Task: estimate the PBE result for HfO6SnZr [P3m1].
Answer: formation energy -2.71 eV per atom

Q: What does PBE give for S5Ta2 [Cmmm]?
A: The formation energy is -0.64 eV per atom.

As measured, SiC (phase not stated) has a formation enthalpy of -65.3 kJ/mol (298 K, marked uncertain).
Q: What does PET-OMAD-S (machine-learned potential) give for SiC [P-6m2]?
A: The formation energy is -0.10 eV per atom.

Q: What does PBE+D3(BJ) give for Mo3ReS6Se2 [P3m1]?
A: The formation energy is -0.78 eV per atom.

Q: What does PBE+U give for CaCrO7Si2 [Cmcm]?
A: The formation energy is -2.90 eV per atom.

Measurements on ZrTiO4 (alloy, Pbcn) find a formation enthalpy of -2024 kJ/mol (298 K, oxide-melt solution calorimetry).
Task: estimate the PBE result for ZrTiO4 [P-4m2].
Answer: formation energy -3.09 eV per atom

Task: estimate the r²SCAN result for AsGa2Sb [P3m1] (remark: doubtful: it includes the strain energy of another functional's geometry).
Answer: formation energy -0.30 eV per atom

Task: estimate the MACE-MPA-0 (machine-learned potential) result for Ag8Cs2Se3Te3 [Pmm2].
Answer: formation energy -0.35 eV per atom

Task: estimate the PBE result for IrO6Sr2V [I4/m].
Answer: formation energy -2.17 eV per atom

Q: What does PBE give for GeO4Si [P-421m]?
A: The formation energy is -2.00 eV per atom.

Task: estimate the rSCAN result for PbSiC2 [P3m1].
Answer: formation energy 0.79 eV per atom

Q: What does PET-OMAD-S (machine-learned potential) give for ZrWTaC3 [P3m1]?
A: The formation energy is -0.55 eV per atom.

Q: What does MACE-MPA-0 (machine-learned potential) give for Ge2HfO8Sn [I-4m2]?
A: The formation energy is -2.20 eV per atom.

Task: estimate the LDA result for SnCSi2O8 [Pmmm].
Answer: formation energy -1.69 eV per atom

Task: estimate the vdW-DF-cx result for Nb2Se5 [I4/mmm].
Answer: formation energy -0.17 eV per atom

Q: What does r²SCAN give for MnFe4Ni11 [Cm] (remark: doubtful: it includes the strain energy of another functional's geometry)?
A: The formation energy is -0.09 eV per atom.

Q: What does PBEsol give for CoCu [Imma]?
A: The formation energy is 0.16 eV per atom.

Task: estimate the PBEsol result for B2 MnNi [Pm-3m].
Answer: formation energy 0.05 eV per atom

Task: estimate the LDA result for AgNaO [P4/nmm].
Answer: formation energy -0.67 eV per atom

Q: What does vdW-DF-C09 give for Ge2S5SbSc [P3m1]?
A: The formation energy is -0.93 eV per atom.

Task: estimate the PET-OMAD-S (machine-learned potential) result for As2Ga6P3Sb [P3m1].
Answer: formation energy -0.29 eV per atom

Task: estimate the PBEsol result for Al3CoCu3 [Imm2].
Answer: formation energy -0.20 eV per atom

Task: estimate the PBEsol result for N2ScY [P3m1].
Answer: formation energy -1.94 eV per atom

Q: What does PET-OMat-S (machine-learned potential) give for BePS4Sc3 [P-43m]?
A: The formation energy is -1.35 eV per atom.